Computed values

* ordered Mg<sub>0.2</sub>Cd<sub>0.4</sub>Zn<sub>0.4</sub>O in I-4m2, -1.6% biaxial strain in the (001) plane: SCAN+rVV10 average volume per atom 13.2 Å³/atom
* Co<sub>3</sub>Ga<sub>2</sub>B<sub>2</sub> in Cmmm: MACE-MPA-0 (machine-learned potential) average volume per atom 9.9 Å³/atom
* NiZnC<sub>6</sub>N<sub>6</sub> in Fm-3m: r2SCAN meta-GGA average volume per atom 19.4 Å³/atom
* cubic Cu<sub>3</sub>N: B3LYP average volume per atom 14.5 Å³/atom; vs observed: volume 13.87 Å³/atom (diffraction)
* CuAg<sub>3</sub>Zn<sub>2</sub>Si<sub>2</sub>S<sub>8</sub> in P1, -1% uniaxial strain along [010]: DFT (PBEsol) average volume per atom 19.4 Å³/atom
* Sb2S3 in P21/m: r2SCAN meta-GGA average volume per atom 28.5 Å³/atom; vs observed: Sb2S3 (Pnma): volume 24.38 Å³/atom (293 K, diffraction)
* LaPdSi2 in Cmcm, +2.25% biaxial strain in the (001) plane: HSE06 hybrid DFT average volume per atom 20.0 Å³/atom
* VSn<sub>4</sub>Te<sub>10</sub> in P-3m1: r2SCAN+D3(BJ) (remark: doubtful: it relaxed to a cell whose proportions differ from the given one's by over 8%) average volume per atom 31.1 Å³/atom
* BaCaMnCoO<sub>5</sub> in I4/mmm, +2% uniaxial strain along [001]: r2SCAN meta-GGA average volume per atom 12.5 Å³/atom
* MgIrSn<sub>2</sub> in Cmcm: r2SCAN meta-GGA average volume per atom 20.4 Å³/atom
* KHgF<sub>3</sub> in Pm-3m: r2SCAN meta-GGA average volume per atom 18.4 Å³/atom; vs observed: KHgF3 (Cmmm): volume 17.15 Å³/atom (diffraction)
* TbNiBi in F-43m: r2SCAN meta-GGA average volume per atom 22.5 Å³/atom
* FeSi<sub>2</sub> in Fm-3m, +1% biaxial strain in the (111) plane: DFT (PBEsol) average volume per atom 12.9 Å³/atom; vs observed: unstrained FeSi2 (P4/mmm): volume 12.47 Å³/atom (diffraction)
* SrNi2P2 in I4/mmm: PET-OMat-S (machine-learned potential) average volume per atom 16.7 Å³/atom
* ordered Ge<sub>0.875</sub>Si<sub>0.125</sub> in P-4m2, +2% uniaxial strain along [100]: PET-OMAD-S (machine-learned potential) average volume per atom 22.6 Å³/atom
* Ca<sub>8</sub>Pd<sub>6</sub>CuAg in Fmm2, -3% biaxial strain in the (100) plane: CHGNet 0.3.0 (machine-learned potential) average volume per atom 23.8 Å³/atom
* PoCl<sub>2</sub> in P4/mmm, started as Pmmm: DFT-LDA average volume per atom 27.2 Å³/atom; vs observed: PoCl2 (Pmmm): volume 23.77 Å³/atom (diffraction)
* Sc5IrIn4 in P4/mmm, +0.5% biaxial strain in the (001) plane: r2SCAN meta-GGA average volume per atom 21.3 Å³/atom
* TaHg<sub>3</sub> in P-6m2: r2SCAN meta-GGA average volume per atom 20.5 Å³/atom
* CsCaBi in P4/nmm, at 3 GPa: DFT-LDA average volume per atom 37.0 Å³/atom
* C<sub>6</sub>H<sub>16</sub>ClN in P31c: rVV10 average volume per atom 8.3 Å³/atom; vs observed: volume 8.60 Å³/atom (120 K, diffraction)
* CeIr<sub>3</sub> in R-3m: r2SCAN meta-GGA average volume per atom 17.8 Å³/atom; vs observed: volume 17.65 Å³/atom (diffraction)
* C<sub>2</sub>H<sub>7</sub>N<sub>3</sub>O<sub>2</sub> in P-1, at 3 GPa: HSE06+D3(BJ) average volume per atom 7.0 Å³/atom; vs observed: C2H7N3O2 (P-1) at ambient pressure: volume 7.98 Å³/atom (293 K, diffraction)
* Na<sub>2</sub>ScBiSe<sub>2</sub>S<sub>2</sub> in P2/m, +1% biaxial strain in the (001) plane: vdW-DF-cx average volume per atom 23.6 Å³/atom
* VW<sub>2</sub>Si<sub>6</sub> in Immm, -0.8% uniaxial strain along [100]: r2SCAN meta-GGA average volume per atom 13.1 Å³/atom
* C<sub>7</sub>H<sub>6</sub>P<sub>2</sub> in P2<sub>1</sub>: PET-OMAD-S+D3(BJ) (machine-learned potential) average volume per atom 10.8 Å³/atom
* kesterite Cu<sub>2</sub>ZnSnS<sub>4</sub>, at 4 GPa: DFT (PBEsol) average volume per atom 18.6 Å³/atom; vs observed: Cu2ZnSnS4 (I-4) at ambient pressure: volume 20.02 Å³/atom (293 K, diffraction)
* Ni<sub>8</sub>Al<sub>2</sub>P in Immm: PET-OMat-S (machine-learned potential) average volume per atom 11.5 Å³/atom
* Rb<sub>2</sub>AgP in Cmcm: DFT (PBEsol) average volume per atom 30.2 Å³/atom
* Hf2Zr2Al3 in P6/mmm, +1% biaxial strain in the (0001) plane: N12 average volume per atom 19.5 Å³/atom
* EuCd<sub>2</sub> in Imma: DFT (PBEsol) average volume per atom 24.9 Å³/atom
* Sr2PtNi3 in R-3m: WC average volume per atom 17.1 Å³/atom